Calculated properties

| Crystal | Symmetry | Method | Mean atomic volume [Å^3/atom] | experiment |
|---|---|---|---|---|
| CoGeO6Tb2 | #148 | r2SCAN+rVV10 | 11.0 | - |
| N3SrZr2 | #164 | r2SCAN meta-GGA | 13.6 | - |
| alpha-molybdic anhydride | #62 | rev-vdW-DF2 | 12.9 | volume = 12.68 Å³/atom (diffraction) |
| C2MnO6Sr | #148 | r2SCAN+U | 12.1 | - |
| WMo2O6 | Pbcn | r2SCAN+U | 11.7 | - |
| ordered W0.5Mo0.5O3 | #7 | r2SCAN+U | 13.3 | - |
| X2-scandium monosilicate | - | r2SCAN meta-GGA | 11.7 | - |
| CuNi3O4 | #140 | r2SCAN+U | 9.2 | - |
| B2C2Y | #140 | r2SCAN meta-GGA | 10.2 | - |
| nitrosyl fluoroborate | #62 | HSE06+D3 | 12.6 | - |
| gadolinium aluminum garnet (Gd3Al5O12) | - | r2SCAN meta-GGA | 11.1 | - |
| AlGa3GeTe4 | #1 | r2SCANh | 29.3 | - |
| CrO6ScTe | #163 | r2SCAN+U | 11.2 | - |
| Al6HgO14Sr4 | #136 | r2SCAN meta-GGA | 17.0 | - |
| Ca4GeMn | #129 | r2SCAN meta-GGA | 32.4 | - |
| Ba2HgMoO6 | #87 | r2SCANh | 14.8 | - |
| NaPrS3Sn | #156 | r2SCAN+rVV10 | 24.9 | - |
| F2NNb | #108 | r2SCAN meta-GGA | 16.9 | - |
| AlIrTa | #63 | r2SCAN meta-GGA | 15.3 | - |
| O4Pt2Zr | #88 | r2SCAN meta-GGA | 11.4 | - |
| LuCl3 | R-3c | r2SCAN0 | 26.9 | - |
| Ca5RhSm2 | #166 | r2SCAN meta-GGA | 39.5 | - |
| CuAsTe | C2/c | r2SCAN+rVV10 | 22.6 | - |
| lead(II) zirconate | #38 | r2SCANh | 14.6 | volume = 14.36 Å³/atom (diffraction) |